- intermetallic MnFe2Co9 (space group P4/mmm): GGA-PBE E_form 0.0 eV per atom
- zinc-blende gallium nitride: PET-OMat-S (machine-learned potential) (remark: doubtful: it includes the strain energy of another functional's geometry) E_form -0.5 eV per atom [measured: GaN (P63mc): formation enthalpy -160 kJ/mol (298 K, thermochemical tables)]
- intermetallic Ag4In (space group P-6m2): r²SCAN theoretical bandgap energy 0.0 eV
- Pb2ZrTiO6 (space group Pmm2), started as Pm: RPBE (remark: doubtful: it includes the strain energy of another functional's geometry) E_form -2.2 eV per atom
- BiSbSeTe2 (space group R3m): r2SCAN+rVV10 cell volume per atom 32 Å3/atom
- GeSc4Te7 (space group P-3m1): rev-vdW-DF2 m_e* 0.58 m_0
- cadmium cobalt oxide (CdCoO3) (space group P4/mmm), at p = 6 GPa: GGA-PBEsol N(E) within ~0.2 eV of E_F 0.621 states/eV per atom, spin polarization near the Fermi level -74.47 %, maximum local spin moment 1.643 μB
- Hf2N (space group P42/mnm), +2% biaxial strain in the (001) plane, other dimensions held: GGA-PBEsol N(E) within ~0.2 eV of E_F 0.422 states/eV per atom, strain energy 17.67 meV atom⁻¹, average in-plane stress (σ_xx + σ_yy)/2 (tensile > 0) 9.033 GPa
- hexagonal germanium dioxide: SevenNet-l3i5 (machine-learned potential) E_form -1.6 eV per atom [measured: formation enthalpy -550 kJ/mol (298 K, thermochemical tables)]
- indium gallium aluminum nitride (In4GaAlN6) (space group P3m1), +1% uniaxial deformation along [11-20]: DFT-LDA orientationally averaged effective hole mass (harmonic average) 0.166 m_0, strain energy 0.733 meV atom⁻¹, tension-positive uniaxial stress 1.814 GPa
- Ge2Si3 (space group Cm), at p = 3 GPa: GFN1-xTB (tight binding) cell volume per atom 22 Å3/atom
- Sn3Si3N8 (space group P-6): PET-MAD-S 1.6+D3(BJ) (machine-learned potential) (remark: without LO-TO splitting) highest-frequency Γ mode without LO–TO splitting 972 1/cm
- calcium cadmium fluoride (CaCdF4) (space group P4/mmm), biaxially strained by -0.8% in the (100) plane: revPBE m_e* 0.53 m_0
- CdCu3SnSiO8 (space group R3m), -2% biaxial strain in the (0001) plane: PET-OMat-S (machine-learned potential) strain energy 5.238 meV atom⁻¹, average in-plane stress (σ_xx + σ_yy)/2 (tensile > 0) -3.636 GPa
- hafnium titanium nitride (HfTiN2) (space group P4/mmm), biaxially strained by +1.5% in the (001) plane: GGA-PBEsol N(E) within ~0.2 eV of E_F 0.410 states/eV per atom, average Fermi velocity 7.382 10⁵ m/s, average in-plane stress (σ_xx + σ_yy)/2 (tensile > 0) 9.069 GPa
- calcium aluminum hafnium oxide (CaAl2HfO6) (space group Imm2): PW91 m_e* 1.15 m_0
- La2CoIn8 (space group P4/mmm): AM05 (remark: doubtful: it includes the strain energy of another functional's geometry) E_form -0.4 eV per atom
- lanthanum silver oxide (LaAgO2) (space group R-3m), +2% uniaxial deformation along [0001]: GGA-PBEsol cell volume per atom 19 Å3/atom
- titanium niobium iodide (TiNbI6) (space group Fm-3m), at p = 1 GPa: rVV10 N(E) within ~0.2 eV of E_F 0.813 states/eV per atom, maximum local spin moment 0.001 μB
- rubidium manganese cobalt fluoride (Rb4MnCo3F12) (space group Cmmm): r²SCAN maximum local spin moment 4.610 μB
- K2CaC2O6 (space group R-3m), -1.5% biaxial strain in the (0001) plane: DFT-LDA m_e* 0.90 m_0
- Ag5AuIn2 (space group C222), -0.8% uniaxial strain along [010]: PET-OMat-S (machine-learned potential) cell volume per atom 19 Å3/atom
- NbMoAs4 (space group Cm), +2.4% uniaxial strain along [010]: r²SCAN longest Nb bond length in the first coordination shell 3.458 angstrom, mean ε_trans -0.626 %
- MgZnGe2O6 (space group R3): GGA-PBEsol bulk elastic modulus 177 GPa
- GeSnS2Se2, sheet: r²SCAN ionization potential (IP) 6.2 eV
- MgO (space group P63mc): GGA-PBE (remark: without LO-TO splitting) highest-frequency Γ mode without LO–TO splitting 637 1/cm [measured: MgO (rocksalt, Fm-3m): highest zone-centre phonon 396 cm⁻¹ (single crystal, 300 K, infrared spectroscopic ellipsometry)]
- layered lithium nickel oxide (space group R-3m), +3.6% biaxial strain in (0001), no Poisson relaxation: GGA-PBE N(E) within ~0.2 eV of E_F 0.559 states/eV per atom, average Fermi velocity 1.545 10⁵ m/s, spin polarization near the Fermi level 99.99 %, maximum local spin moment 0.792 μB, strain energy 23.61 meV atom⁻¹, average in-plane stress (σ_xx + σ_yy)/2 (tensile > 0) 11.38 GPa
- lanthanum ruthenium germanide (LaRu2Ge2) (space group I4/mmm), +2% biaxial strain in (110), no Poisson relaxation: MACE-MPA-0 (machine-learned potential) (remark: without LO-TO splitting) highest-frequency Γ mode without LO–TO splitting 246 1/cm
- CrNbO4 (space group I-4m2), +3% biaxial strain in the (001) plane: revTPSS net magnetization 0.5 μB per atom
- Mg2SnPBr3 (space group P4/mmm): LAK N(E) within ~0.2 eV of E_F 0.111 states/eV per atom
- Co3GeSi2 (space group Cmmm), biaxially strained by +2% in the (010) plane: DFT-LDA N(E) within ~0.2 eV of E_F 0.988 states/eV per atom, spin polarization near the Fermi level -42.59 %, maximum local spin moment 0.429 μB
- indium aluminum nitride (InAlN2) (space group P4/mmm): PET-OMat-S (machine-learned potential) C44 165.3 GPa